Computed values

Within PET-OMAD-S+D3(BJ) (machine-learned potential), a sheet of monoclinic GaLiCl4 [C2/m] (layer number N = 1) is found to have an energy of formation of -1.40 eV/atom.
Within PBE0@PBE, a sheet of hexagonal PtO2 [P63mc] (2L) is found to have a computed band gap of 3.80 eV. Measurements on PtO2 (P-3m1) find a band gap of 1.8 eV (nanostructure, quoted from Jin et al.).
Neutral Si_C (site 3 of 3) in monoclinic SnSi5C6 [C2] (relative to the pure elements, supercell of 36 atoms) was studied in PBEsol, where its defect formation energy equals 3.05 eV.
gamma-GaSe [R3m] was studied in PBE (remark: doubtful: it includes the strain energy of another functional's geometry), where its energy of formation equals -0.59 eV/atom. Measurements on GaSe (phase not stated) find a formation enthalpy of -161.2 kJ/mol, or -0.8354 eV/atom.
Within PBE, orthorhombic AlTa [Cmmm] is found to have a density of states within about 0.2 eV of the Fermi level of 0.358 states/eV per atom and a mean Fermi velocity of 5.649 10⁵ m/s.
orthorhombic IrSi (100) (11.1 Å slab) was studied in PBE, where its density of states within about 0.2 eV of the Fermi level equals 0.636 states/eV per atom.
Within PET-OMat-S (machine-learned potential), hexagonal ZnCs6Se4 [P63mc] is found to have an elastic constant C44 of 8.47 GPa, a highest zone-centre vibration of the computed cell of 139.0 cm⁻¹, a Poisson's ratio (Hill average) of 0.281, a longitudinal speed of sound in a polycrystal of 2.426 km/s, a transverse speed of sound in a polycrystal of 1.339 km/s and an elastic Debye temperature of 127.3 K.
Neutral V_Sn (site 2 of 2) in orthorhombic Sn3HfO8 [C222] (supercell of 36 atoms) was studied in r2SCAN, where its net spin moment of the cell equals 4 μB and its largest spin moment on one atom equals 0.816 μB.